BaYNO (P4/mmm)
functional: GGA-PBEsol
bulk modulus B: 109 GPa

TaS (P-6m2)
functional: PET-OMAD-S (machine-learned potential)
bulk modulus B: 196 GPa

TiNiSi₂ (P4/nmm)
functional: PET-OMat-S (machine-learned potential)
bulk modulus B: 136 GPa

BaAgP (P6₃/mmc)
functional: PET-OMAD-S (machine-learned potential)
bulk modulus B: 53 GPa

CoIrPt8 (P4/m)
functional: SevenNet-0 (machine-learned potential)
bulk modulus B: 230 GPa

TiZn₂Ga (P4/mmm)
functional: GGA-PBEsol
bulk modulus B: 119 GPa

NbWMo₂Si₈ (P4/mmm)
functional: HSE06
bulk modulus B: 220 GPa

AgCuCdSnSe3S (P1)
functional: PET-OMat-S (machine-learned potential)
bulk modulus B: 50 GPa

PbAg2S2 (P-3m1)
functional: r²SCAN
bulk modulus B: 65 GPa

Ba₂SrIn (P4mm)
functional: PET-OMAD-S (machine-learned potential)
bulk modulus B: 13 GPa

Sc₃ZrTi₂Co₆ (Cmmm)
functional: GGA-PBEsol
bulk modulus B: 141 GPa

Ag₂HfAs₂ (P3̄m1)
functional: PET-OMat-S (machine-learned potential)
bulk modulus B: 91 GPa

CaSn₂S₃ (I4/mmm)
functional: PET-OMAD-S (machine-learned potential)
bulk modulus B: 58 GPa

Cu2SiS3 (Imm2)
functional: PET-OMat-S (machine-learned potential)
bulk modulus B: 79 GPa

VMoPd (P4/nmm)
functional: PET-OMAD-S (machine-learned potential)
bulk modulus B: 217 GPa

K₃LuNb₂O₈ (P3̄m1)
functional: GGA-PBEsol
bulk modulus B: 44 GPa

Ti₃NbCN₃ (P4/mmm)
functional: GFN1-xTB (tight binding)
bulk modulus B: 256 GPa

HfPtNiCu (Pmmm)
functional: GGA-PBEsol
bulk modulus B: 198 GPa

Mg2Hg2S2SeTe (Cm)
functional: GGA-PBEsol
bulk modulus B: 48 GPa

Sc₄TiC₄ (I4/m)
functional: GGA-PBEsol
bulk modulus B: 134 GPa

Cu₃PtNi₂ (P3m1)
functional: GGA-PBEsol
bulk modulus B: 206 GPa

Na2SnTeO6 (R-3)
functional: GGA-PBEsol
bulk modulus B: 139 GPa

CaGeF₆ (Fm3̄m)
functional: LDA
bulk modulus B: 75 GPa

ordered Ba₂GeSe₀.₅S₃.₅ (P1)
functional: GGA-PBEsol
bulk modulus B: 31 GPa

BaPdO₃ (P6₃mc)
functional: r²SCAN
bulk modulus B: 70 GPa

InPO₄ (indium orthophosphate) (I4̄)
functional: SevenNet-0 (machine-learned potential)
bulk modulus B: 18 GPa
experiment: InPO4 (Cmcm): bulk modulus 97 GPa (powder, synchrotron XRD in a diamond anvil cell)

BaSr2Al3Sn3H3 (R3)
functional: MACE-MPA-0 (machine-learned potential)
bulk modulus B: 42 GPa

Mo2RhIr (Pmmm)
functional: PET-MAD-S 1.6 (machine-learned potential)
bulk modulus B: 238 GPa

InSnI₃ (C2/m)
functional: GGA-PBEsol
bulk modulus B: 13 GPa

Y2GeSi2 (Immm)
functional: PET-MAD-S 1.6 (machine-learned potential)
bulk modulus B: 75 GPa

Mg₂LaInSi (I4mm)
functional: GGA-PBEsol
bulk modulus B: 59 GPa

CaSr₂Sb₂ (P3̄m1)
functional: LDA
bulk modulus B: 37 GPa